DFT results

According to rVV10, Li2HfCl6 (space group P-31m, trigonal) (in the unit cell of Li2HfBr6) (remark: without LO-TO splitting) has a maximum zone-center phonon frequency (no LO-TO splitting) of 304 cm^-1.

As measured, CdS (F-43m) has a highest zone-centre phonon of 246 cm⁻¹ (film, 4.1 nm, 100 K, in situ resonant Raman). According to r2SCAN, CdS (space group R3m, rhombohedral) (remark: without LO-TO splitting) has a maximum zone-center phonon frequency (no LO-TO splitting) of 296 cm^-1.

According to PBEsol, Sc3InAlN5 (space group I4mm) (remark: without LO-TO splitting) has a maximum zone-center phonon frequency (no LO-TO splitting) of 764 cm^-1.

At the HSE12s level, D03-ordered Fe3Al (+2% (001) biaxial strain) (remark: doubtful: the cells may be in different spin or electronic states, so their differences needn't come from the stated change; without LO-TO splitting) shows a maximum zone-center phonon frequency (no LO-TO splitting) of 345 cm^-1.